* Ir2WO6 (P42/mnm, tetragonal): HSEsol formation enthalpy -1.3 eV per atom
* Sr2AgGe (Amm2, orthorhombic): r2SCAN+rVV10 volume per atom 30 Å³/atom
* Cs2BaTiS5 (P21, monoclinic): hybrid DFT (HSE06) theoretical direct band gap 1.30 eV, theoretical band gap with SOC 1.29 eV
* CoIrO3 (P-421m, tetragonal): r2SCAN+U net spin moment 0.0 μB/atom
* Ba3V2O8 (barium orthovanadate) (R-3m, rhombohedral): DFT (r2SCAN) volume per atom 16 Å³/atom; vs observed: volume = 15.79 Å³/atom (diffraction)
* CoSi (Pnma): DFT (r2SCAN) largest atom-resolved magnetic moment 0.71 μ_B, volume magnetization μ0M 0.00 T, min(E_non-FM) − EFM -31 meV per magnetic atom
* Co2FeRuS5 (I-4, tetragonal): r2SCAN+rVV10 volume per atom 16 Å³/atom
* Bi2PN (Cmc21, orthorhombic): r2SCAN+rVV10 formation enthalpy 0.1 eV per atom
* BiNb2O7 (P1, triclinic): r2SCAN+rVV10 formation enthalpy -2.4 eV per atom
* WRe3C2 (P3m1): DFT (r2SCAN) G 239.3 GPa, tensile modulus 598 GPa
* CuNbO3 (R3c): r2SCAN+U+rVV10 D_calc 6.14 g/cm³, energy relative to competing phases 48 meV/atom
* Ru3Te5 (C2/c, monoclinic): r2SCAN+rVV10 formation enthalpy -0.3 eV per atom
* CuFeSc2O6 (Pbam, orthorhombic): r2SCAN+U theoretical direct band gap 0.63 eV
* RbMnGa3 (Pm-3m, cubic): DFT (r2SCAN) volume per atom 22 Å³/atom
* Sr3Au2O4 (C2/m, monoclinic): DFT (r2SCAN) D_calc 7.43 g/cm³, energy relative to competing phases 68 meV/atom, cohesive energy (E_coh) 4.66 eV per atom
* CaNb4Pd2 (P1, triclinic): DFT (r2SCAN) net spin moment 0.0 μB/atom